DFT results

hexagonal TiCoB (titanium cobalt boride) in P-62m, compare: mixture by RPBE => Eg (RPBE) 0.00 eV
cubic Ba2YTaO6 (barium yttrium tantalum oxide) in Fm-3m, compare: mixture by RPBE => Eg (RPBE) 3.46 eV [measured: band gap 4.6 eV (powder, diffuse reflectance)]
monoclinic SiPN3 in Cc, compare: mixture by RPBE => Eg (RPBE) 4.05 eV